Simulation summary

formula; symmetry; functional; result; experiment
Ba4Y3F17; P1; DFT-r2SCAN; "mean net atomic charge of Ba from Bader analysis 1.73 e; mean net atomic charge of Y from Bader analysis 2.42 e; mean net atomic charge of F from Bader analysis -0.83 e"; -
LiGaGeO4; R-3; DFT-r2SCAN; atomic volume 12.4 Å^3/atom; volume 12.41 Å³/atom (diffraction)
YPd4Au3; Pmma; DFT-r2SCAN; bulk modulus B0 146 GPa; -
Pd2PuO6; P-31m; DFT-r2SCAN; effective mass of holes in the a–b plane 5.8 m_0; -
LaPdIn4; Cmcm; DFT-r2SCAN; "shear elastic modulus 32.2 GPa; elastic modulus 83.9 GPa; Poisson ratio (ν) 0.30; density ρ 8.08 g/cc; incompressibility K 70.9 GPa; universal elastic anisotropy (AU) 0.50"; -
Sc4GeS3; I4/mmm; DFT-r2SCAN; "mean net atomic charge of Sc from Bader analysis 1.64 e; mean net atomic charge of Ge from Bader analysis -1.90 e; mean net atomic charge of S from Bader analysis -1.56 e"; -
CuMn2(PO4)3; P-1; r²SCAN+U; "closest P–O contact distance 1.49 Å; closest Mn–O contact distance 1.83 Å; closest Cu–O contact distance 1.92 Å"; -
CuFeBr2Cl2; C2; r²SCAN+U+rVV10; net magnetic moment μ 0.00 μ_B/atom; -
europium dicarbide (EuC2); I4/mmm; DFT-r2SCAN; "L* (CIELAB colour) 42; color coordinate a* 14; b* 14; colour coordinate C* (CIELAB) 20"; -
C9H13AgBr2N4S; P-1; r²SCAN+rVV10; "hole mass mh at 21 degrees from [1−10] 8.8 m_0; valence-band hole effective mass at an angle of 18° to c 16 m_0"; -
Ca2Zn2Ga; C2/c; DFT-r2SCAN; "abs. cross section per particle volume (small sphere in water, 400–700 nm) 24 μm²/μm³; abs. cross section per particle volume (small sphere in water, 700–1350 nm) 4.2 μm²/μm³"; -
Rh2IrZn5; I4/mmm; DFT-r2SCAN; "mean net atomic charge of Rh from Bader analysis -0.55 e; mean net atomic charge of Ir from Bader analysis -0.89 e; mean net atomic charge of Zn from Bader analysis 0.40 e"; -